Simulation summary

compound	space group	case	functional	V/N [A^3/atom]	measured
ZrFe₀.₇₅Co₀.₂₅Si	Pnma	substitutionally disordered alloy	r²SCAN	15.3	-
NaCl-type neptunium monophosphide	-	-	r²SCAN	23.9	-
bismuth indate	Pna2₁	-	r²SCAN	14.2	volume = 13.99 Å³/atom (diffraction)
ZnSn(Sb₀.₂₅As₀.₇₅)₂	I-42d	substitutionally disordered alloy	r2SCAN+rVV10	26.4	-
Hg₂SbF₅	P1	-	r2SCAN+rVV10	17.1	-
alpha-molybdenum trioxide	-	-	r2SCAN+rVV10	12.4	volume = 12.69 Å³/atom (diffraction)
Sr2Cu6P5	I4/mmm	-	r²SCAN	15.8	volume = 16.06 Å³/atom (293 K, diffraction)
(Ti₀.₂₅V₀.₇₅)₂AlC	P6₃/mmc	substitutionally disordered alloy	r²SCAN	12.2	-
AgAlO2	P63/mmc	-	r²SCAN	11.0	volume = 11.09 Å³/atom (diffraction)
Cu3As0.75Fe0.25S4	I-42m	random alloy	r²SCAN	18.0	-
ScSe₀.₅As₀.₅	Fm-3m	substitutionally disordered alloy	r²SCAN	20.5	-
Ac₂PbBr₈	C2/m	-	r2SCAN+rVV10	34.1	-
gallium telluride	C2/m	-	r2SCAN+rVV10	32.1	-
PuNi3-type Co₃Gd	-	-	r²SCAN	14.9	-
InPSb (Sb content 11.1%)	F-43m	substitutionally disordered alloy	r2SCAN+rVV10	26.4	-
Ge₀.₉₂₉Zr₀.₀₇₁O₂	P4₂/mnm	substitutionally disordered alloy	r²SCAN	9.6	-